Simulation summary

crystal & space group & method & cell volume per atom [Å³/atom] & lab value \\
\hline
CaO₁₀P₂V₂ & Fdd2 & r2SCAN+U & 11.1 & volume 11.15 Å³/atom (293 K, diffraction) \\
cementite (Fe3C) & Pnma & r²SCAN & 9.6 & volume 9.70 Å³/atom (300 K, diffraction) \\
GaOTi₃ & Cmcm & r2SCAN+rVV10 & 13.3 & - \\
CsCdP & P4/nmm & HSE & 30.4 & - \\
Ba₃In₄O₉ & R32 & r2SCAN+rVV10 & 15.2 & - \\
ScInTe3 & Pnma & r²SCAN & 34.7 & - \\
B₆ClK₃O₁₀ & R3m & r2SCANh & 12.9 & volume 12.91 Å³/atom (293 K, diffraction) \\
F₅FeTl₂ & P4/mmm & r²SCAN & 19.0 & - \\
InSb₄Te₇ & P-3m1 & r²SCAN & 33.4 & - \\
tetragonal Al₂S₃ & - & HSE & 18.5 & - \\
orthorhombic LaInO3 & Pnma & r²SCAN & 14.1 & volume 13.97 Å³/atom (295 K, diffraction) \\
HgMg₂Te₃ & Cc & r²SCAN & 34.2 & - \\